With PBEsol, we obtain for Li2AuGe (F-43m) a mean atomic volume of 15 A^3/atom. As measured, it has a volume of 14.68 Å³/atom (diffraction).
With PBEsol, we obtain for rhombohedral Fe₄Ni (R-3m) (4.5 GPa) a net spin moment of 1.3 μ_B/atom. Experimentally, Fe0.8Ni0.2 (alloy) at ambient pressure has a saturation moment per atom of 2.22 μB.
With PBE, we obtain for hexagonal Sc₆GaTe₂ (P-62m) an electronic density of states near the Fermi level (within about 0.2 eV) of 1.178 states/eV per atom.
Calculations on Cd3In2GeO8 (Cm) (-1% uniaxial strain along [100]) with LDA yield a cell parameter a of 17.81 Å, a b-axis length of 3.363 Å, a c lattice constant of 6.173 Å, a density of 6.938 g/cc, a mean NN distance of 2.018 Å and a minimum first-shell coordination distance d_min of O of 1.763 Å.
With GLLB-SC, we obtain for HfNBr (Pmmn) (at 4 GPa) a theoretical minimum vertical band gap of 3.733 eV.
Calculations on orthorhombic MgZnSe₂ (Pmc2₁) with PBE (remark: without LO-TO splitting) yield an ω_max(Γ) of 281 cm^-1.
Calculations on rhombohedral AlBNAs (R3m) (biaxial ε∥ = -2.25%, (0001) plane) with PBEsol (remark: without LO-TO splitting) yield an ω_max(Γ) of 834 cm^-1.
With LDA, we obtain for tetragonal CaPbZr₂O₆ (P4/mmm) a mean atomic volume of 14 A^3/atom.
Calculations on RbFeBr4 (P4/mmm) with LDA yield a theoretical electronic band gap of 0.2 eV.
With MACE-MPA-0 (machine-learned potential), we obtain for monoclinic LuAlSe₃ (C2/m) a polycrystalline shear modulus in the Voigt-Reuss-Hill approximation of 13.28 GPa, a Hill-averaged Young's modulus of 36.50 GPa, an isotropic Poisson ratio (VRH) of 0.374, a longitudinal wave velocity of the polycrystalline aggregate of 3.312 km/s, an aggregate shear-wave velocity VS of 1.485 km/s and a θD^el of 172.4 K.
With PET-OMat-S (machine-learned potential), we obtain for rhombohedral elemental bismuth (R-3m) (biaxial ε∥ = -0.5%, (0001) plane) a min. optical phonon freq. at Γ (imag. as negative) of 79.37 cm^-1.
With MACE-MPA-0+D3(BJ) (machine-learned potential), we obtain for triclinic MoTe₄Br (P-1) (1 GPa) (remark: doubtful) a mean atomic volume of 27 A^3/atom.
With optB88-vdW, we obtain for Ta2O5 (Pmm2) (+3% uniaxial strain along [010], other dimensions held) a hole effective mass (harmonic mean over directions) of 1.822 mₑ.
With rVV10, we obtain for trigonal Sc₂Ge₂Te₅ (P-3m1) a conduction-band effective mass of 0.52 mₑ.
Calculations on orthorhombic TiVO₄ (Imm2) with WC (remark: doubtful: it includes the strain energy of another functional's geometry) yield a ΔE relative to I-4m2 of 1.84 meV per atom.
With LDA, we obtain for orthorhombic W₃MoSe₈ (Imm2) (biaxial ε∥ = +1%, (001) plane) a hole effective mass (harmonic mean over directions) of 0.863 mₑ.